First-principles data

lithium copper titanium selenide (LiCu3TiSe4) (P-43m) was studied in GGA-PBE, where its density equals 4.89 g/cm3, its energy relative to competing phases equals -47 meV/atom and its cohesive energy (E_coh) equals 3.83 eV per atom.
Within r2SCAN+rVV10, HgTl2GeS4 (I-42m) is found to have an atomic volume of 24.6 Å^3/atom.
Within GGA-PBE, CsPrTe2 (R-3m) is found to have a formation energy of -1.16 eV per atom.
BeLi4TeBr4 (P3m1) was studied in HSE, where its calculated direct band gap equals 3.86 eV.
In the lab, AgI (P63mc) shows a band gap of 2.8 eV. AgI (silver(I) iodide) (P3m1) was studied in HSE, where its calculated direct band gap equals 1.96 eV.
Within r²SCAN, zirconium tantalum cobalt boride (ZrTaCoB6) (Pmma) is found to have a total magnetic moment per atom of 0.00 μ_B/atom.
Within r²SCAN, paraelectric hexagonal GaYO3 is found to have a formation energy of -2.98 eV per atom.
Within r2SCAN+rVV10, Bi2RbBrF6 (Cmmm) is found to have a total magnetic moment per atom of 0.00 μ_B/atom.
hafnium tin oxide (HfSn2O6) (Pnnm) (gap: HSE06, wavelength: 589, thickness: 500) was studied in an independent-particle absorption spectrum with spin-orbit coupling (PBE, with HSE06's shift), where its V_d (with SOC) equals 38.4.
Within r²SCAN, RbCl3 (Pm-3n) is found to have a density of 3.17 g/cm3, an energy relative to competing phases of 337 meV/atom, a cohesive energy (E_coh) of 2.04 eV per atom and a density of states at the Fermi level of 0.43 per eV per atom.
Within GGA-PBE, AcPo (Fm-3m) is found to have a density of 8.96 g/cm3, a cohesive energy (E_coh) of 4.21 eV per atom and a density of states at the Fermi level of 0.73 per eV per atom.
In the lab, CuAlS2 (chalcopyrite, I-42d) shows a density of 3.47 g/cm³. CuAlS2 (copper aluminum sulfide) (P6_3mc) was studied in r²SCAN, where its density equals 3.91 g/cm3 and its cohesive energy (E_coh) equals 4.18 eV per atom.
Experiment gives KVF3 (Pm-3m) a volume of 14.10 Å³/atom (diffraction). Within r2SCAN+U, KVF3 (R-3m) is found to have an atomic volume of 14.6 Å^3/atom.
Within r2SCAN+rVV10, rubidium potassium gold arsenide (RbKAuAs) (Pbcm) is found to have a density of 5.45 g/cm3, an energy relative to competing phases of 2 meV/atom and a cohesive energy (E_coh) of 2.75 eV per atom.
Within r2SCAN+U, rubidium chromium fluoride (RbCr2F6) (I-4m2) is found to have a total magnetic moment per atom of 0.00 μ_B/atom.
GdMgNiSn intermetallic (F-43m) was studied in GGA-PBE, where its formation energy equals -0.29 eV per atom.